DFT results

Within PBEsol, tetragonal Fe2Ru9Cu (P4/mmm, No. 123) (+1.5% biaxial strain in the (001) plane) is found to have an a-axis lattice constant of 3.760 Å, a cell length c of 10.99 Å, a density ρ of 11.60 g cm⁻³, an average nearest-neighbor distance of 2.594 Å, a minimum first-shell distance around Ru of 2.566 Å and a longest Ru bond length in the first coordination shell of 2.664 Å. Within r²SCAN, cubic YScZnIn (F-43m, No. 216) is found to have an a-axis lattice constant of 7.124 Å, a density ρ of 5.770 g cm⁻³ and an average nearest-neighbor distance of 3.085 Å. Sr4Li3AgTe4F4 (I-42m) (-2% uniaxial strain along [110]) was studied in r²SCAN, where its a-axis lattice constant equals 6.061 Å, its cell length c equals 19.23 Å, its density ρ equals 5.011 g cm⁻³, its average nearest-neighbor distance equals 2.631 Å, its minimum first-shell distance around Li equals 2.745 Å and its longest Li bond length in the first coordination shell equals 3.031 Å. tetragonal TaNbRh6 (P4/mmm, No. 123) (-4.5% biaxial strain in the (001) plane) was studied in r²SCAN, where its a-axis lattice constant equals 5.224 Å, its cell length c equals 4.033 Å, its density ρ equals 13.45 g cm⁻³, its average nearest-neighbor distance equals 2.612 Å, its minimum first-shell distance around Rh equals 2.612 Å and its longest Rh bond length in the first coordination shell equals 2.735 Å. orthorhombic Mn2HfWO8 (Cmmm, No. 65) was studied in PBEsol, where its a-axis lattice constant equals 6.489 Å, its b-axis lattice constant equals 6.971 Å, its cell length c equals 5.972 Å, its density ρ equals 7.379 g cm⁻³ and its average nearest-neighbor distance equals 1.931 Å. Within r²SCAN, orthorhombic La4Ir3Ge (Pmm2, No. 25) (at 6 GPa) is found to have an a-axis lattice constant of 4.103 Å, a b-axis lattice constant of 4.276 Å, a cell length c of 10.62 Å, a density ρ of 10.74 g cm⁻³, an average nearest-neighbor distance of 2.798 Å and a minimum first-shell distance around Ge of 2.581 Å. orthorhombic NbMnFe (Imma, No. 74) was studied in r²SCAN, where its a-axis lattice constant equals 4.672 Å, its b-axis lattice constant equals 4.851 Å, its cell length c equals 6.711 Å, its density ρ equals 8.896 g cm⁻³, its average nearest-neighbor distance equals 2.490 Å and its minimum first-shell distance around Mn equals 2.336 Å. tetradymite-type Sb2SeTe2 (R-3m, No. 166) was studied in rVV10, where its a-axis lattice constant equals 4.296 Å, its cell length c equals 30.26 Å, its density ρ equals 5.951 g cm⁻³ and its average nearest-neighbor distance equals 3.047 Å. Experiment gives it a = 4.188, c = 29.937 Å (302 K, diffraction).